Simulation summary

When H2Hg2SiO5 (Imm2) is calculated with r²SCAN, the ρ_calc is 5.891 g/cc, the nearest-neighbor distance averaged over all atoms is 1.510 angstrom, the a-axis length is 8.478 angstrom, the b is 12.37 angstrom, the cell parameter along the c axis is 5.498 angstrom and the Hg-site bond length averaged over the 4 nearest neighbours is 2.240 angstrom.

When Ge₂SSe₃ (P3m1) is calculated with PBE+D3(BJ), the ρ_calc is 5.316 g/cc, the nearest-neighbor distance averaged over all atoms is 2.526 angstrom, the a-axis length is 3.551 angstrom, the cell parameter along the c axis is 11.85 angstrom and the Ge-site bond length averaged over the 6 nearest neighbours is 2.533 angstrom.

We ran GGA-PBEsol on InSbPAs (Pmm2) and found that its ρ_calc is 6.363 g/cc, its nearest-neighbor distance averaged over all atoms is 2.721 angstrom, its a-axis length is 3.981 angstrom, its b is 5.551 angstrom, its cell parameter along the c axis is 4.045 angstrom and its Sb-site bond length averaged over the 4 nearest neighbours is 2.741 angstrom.

When bct Sn (I4/mmm) is calculated with r²SCAN, the ρ_calc is 7.229 g/cc, the nearest-neighbor distance averaged over all atoms is 3.320 angstrom, the a-axis length is 3.529 angstrom, the cell parameter along the c axis is 4.378 angstrom and the Sn-site bond length averaged over the 12 nearest neighbours is 3.390 angstrom. Experimentally, it has a = 3.182, c = 5.831 Å (diffraction). Experimentally, Sn (white tin (tetragonal), I41/amd) has a density of 7.31 g/cm³.

When cryolite-type InNa₃F₆ is calculated with r²SCAN, the ρ_calc is 3.747 g/cc, the nearest-neighbor distance averaged over all atoms is 2.130 angstrom, the a-axis length is 5.589 angstrom, the b is 5.830 angstrom, the cell parameter along the c axis is 9.711 angstrom and the lattice angle β of the conventional cell is 123.5 °.

We ran GGA-PBE on NbVO₄ (P2₁/c) and found that its ρ_calc is 5.630 g/cc, its nearest-neighbor distance averaged over all atoms is 2.018 angstrom, its a-axis length is 4.962 angstrom, its b is 4.966 angstrom, its cell parameter along the c axis is 4.977 angstrom and its lattice angle β of the conventional cell is 91.16 °.

We ran GGA-PBEsol on CoMn₂ (Fmmm) and found that its ρ_calc is 8.828 g/cc, its nearest-neighbor distance averaged over all atoms is 2.370 angstrom, its a-axis length is 2.678 angstrom, its b is 3.955 angstrom, its cell parameter along the c axis is 11.99 angstrom and its Mn-site bond length averaged over the 8 nearest neighbours is 2.391 angstrom.

When HgPbO3 (Cmcm) is calculated with GGA-PBEsol, the ρ_calc is 10.67 g/cc, the nearest-neighbor distance averaged over all atoms is 2.202 angstrom, the a-axis length is 3.631 angstrom, the b is 13.93 angstrom, the cell parameter along the c axis is 5.610 angstrom and the Pb-site bond length averaged over the 6 nearest neighbours is 2.267 angstrom.

When Co₂FeSi (Fm-3m) is calculated with GGA-PBEsol, the ρ_calc is 7.767 g/cc, the nearest-neighbor distance averaged over all atoms is 2.411 angstrom, the a-axis length is 5.567 angstrom and the Si-site bond length averaged over the 8 nearest neighbours is 2.411 angstrom. In the lab, it shows a = 5.64 Å (298 K).

When TiHfSiGe (Pm) is calculated with DFT-LDA, the ρ_calc is 8.564 g/cc, the nearest-neighbor distance averaged over all atoms is 2.545 angstrom, the a-axis length is 5.116 angstrom, the b is 3.706 angstrom, the cell parameter along the c axis is 6.690 angstrom and the lattice angle β of the conventional cell is 90.70 °.

We ran r²SCAN on PbTa₄C₄Sn (P3m1) and found that its ρ_calc is 10.91 g/cc, its nearest-neighbor distance averaged over all atoms is 2.174 angstrom, its a-axis length is 3.566 angstrom, its cell parameter along the c axis is 15.17 angstrom and its Pb-site bond length averaged over the 4 nearest neighbours is 3.036 angstrom.

When HfSi₂C₃ (P3m1) is calculated with r²SCAN, the ρ_calc is 6.171 g/cc, the nearest-neighbor distance averaged over all atoms is 1.928 angstrom, the a-axis length is 3.229 angstrom, the cell parameter along the c axis is 16.14 angstrom and the Hf-site bond length averaged over the 4 nearest neighbours is 2.109 angstrom.